First-principles data

| Formula | Space group | System | Method | Remark | Result | experimental value |
|---|---|---|---|---|---|---|
| Zr2LaNaO6 | No. 121 | (001) in-plane biaxial strain of +3% | HSE06@PBE | - | theoretical band gap 5.42 eV | - |
| HfSiO4 | No. 115 | - | GGA-PBE | doubtful: it includes the strain energy of another functional's geometry | ΔEf -2.50 eV per atom | HfSiO4 (hafnon (zircon structure), I41/amd): formation enthalpy -2050.6 kJ/mol, or -3.5422 eV/atom (298 K, drop solution calorimetry) |
| GeSiCSn | R3m | - | DFT-LDA | - | volume per atom 17.0 A^3/atom | - |
| NbTaK2O6 | No. 160 | (0001) in-plane biaxial strain of +1.5% | HSE | - | theoretical band gap 3.68 eV | unstrained KTa0.5Nb0.5O3 (alloy): band gap 3.6 eV |
| In2S3 | R-3m | - | PBE+D3(BJ) | - | Hill-averaged shear modulus GH 23.82 GPa; modulus of elasticity (Hill average) 60.04 GPa; elastic stiffness coefficient c11 114.3 GPa; elastic stiffness coefficient c12 43.32 GPa; elastic stiffness coefficient c13 18.64 GPa | - |
| RuCo | No. 156 | - | GGA-PBEsol | - | volume per atom 12.0 A^3/atom | - |
| tetragonal CsO2 | No. 139 | at p = 4 GPa | r²SCAN | - | N(E) within ~0.2 eV of EF 2.111 states/eV per atom; ⟨vF⟩ 1.093 10⁵ m/s | - |
| Cd | R-3m | - | r²SCAN | - | volume per atom 21.9 A^3/atom | Cd (P63/mmc): volume 21.59 Å³/atom (diffraction) |
| Ge2BiSbTeSe4 | No. 8 | (100) in-plane biaxial strain of -3.6% | PET-OMat-S (machine-learned potential) | - | strain-induced change in total energy 18.15 meV/atom; mean in-plane normal stress in the tension-positive convention -2.947 GPa | - |
| 4H-SiC | - | -1.6% [0001] uniaxial strain | HSE | - | theoretical Eg^dir 4.574 eV | unstrained SiC (cubic, F-43m): smallest direct gap 6.0 eV (300 K) |
| SnSi3C4 | No. 215 | (111) in-plane biaxial strain of -1% | GGA-PBEsol | - | conduction-band effective mass 0.59 mₑ | - |
| vacancy-ordered double perovskite SnCs2Cl6 | - | (001) in-plane biaxial strain of -1.2% | GGA-PBEsol | - | volume per atom 30.5 A^3/atom | unstrained SnCs2Cl6 (Fm-3m): volume 30.77 Å³/atom (diffraction) |
| WTaSe2S2 | - | free-standing 2D crystal | DFT-LDA | doubtful: it includes the strain energy of another functional's geometry | ΔEf -0.86 eV per atom | - |
| Ni3PtSi4 | No. 26 | +2% [100] uniaxial strain | GGA-PBE | - | N(E) within ~0.4 eV of EF 0.269 states/eV per atom; longitudinal stress in uniaxial tension (+) or compression (−) 1.943 GPa | - |
| SnK2Cl6 | No. 225 | - | DFT-LDA | - | ΔEf -1.65 eV per atom | formation enthalpy -1482 kJ/mol (powder, 298 K, experimental value quoted from the HSC Chemistry 8 database) |
| Mo3WS5Se3 | No. 6 | +3% [010] uniaxial strain | HSE06@PBE | - | theoretical band gap 1.20 eV | - |
| perovskite MgKF3 | - | (001) in-plane biaxial strain of +3% | GGA-PBEsol | - | ρ 3.023 g/cm3; mean NN distance 2.174 angstrom; min. Mg–1NN distance 1.962 angstrom; largest Mg–ligand distance in the first coordination shell 2.053 angstrom; εzz (z normal to the (001) plane) -1.551 % | unstrained MgKF3 (cubic perovskite, Pm-3m): density 3.188 g/cm³ (293 K, X-ray density) |
| ZnSr2S3 | No. 62 | (001) in-plane biaxial strain of -2.4% | HSE06@PBE | - | theoretical Eg^dir 3.552 eV | - |
| MoS2 | - | free-standing 2D crystal, +2.4% in-plane biaxial strain | RPBE | - | minimum optical phonon frequency ω_min at the Γ point (imaginary modes negative) 260.7 1/cm | - |
| chalcostibite CuSbS2 | No. 62 | (001) in-plane biaxial strain of +1.6% | GGA-PBE | - | unit-cell parameter a 6.232 angstrom; lattice constant b 3.895 angstrom; unit-cell parameter c 14.29 angstrom; ρ 4.777 g/cm3; mean NN distance 2.364 angstrom; min. S–1NN distance 2.310 angstrom | CuSbS2 (Pnma): a = 6.018, b = 3.796, c = 14.495 Å (diffraction, on the paper's own axes); unstrained CuSbS2 (chalcostibite, Pnma): density 4.95 g/cm³ |
| wurtzite SiGe | No. 186 | - | GGA-PBEsol | - | bulk elastic modulus 81 GPa | - |
| Cd2SeTe | No. 115 | (001) in-plane biaxial strain of +2% | r²SCAN | - | theoretical Eg^dir 0.941 eV | - |
| TiO2 | No. 152 | +0.8% [1-100] uniaxial strain | GGA-PBEsol | - | strain-induced change in total energy 0.140 meV/atom; longitudinal stress in uniaxial tension (+) or compression (−) 0.389 GPa | - |
| Ti3VSi4 | No. 47 | - | r2SCAN+D3(BJ) | - | volume per atom 13.7 A^3/atom | - |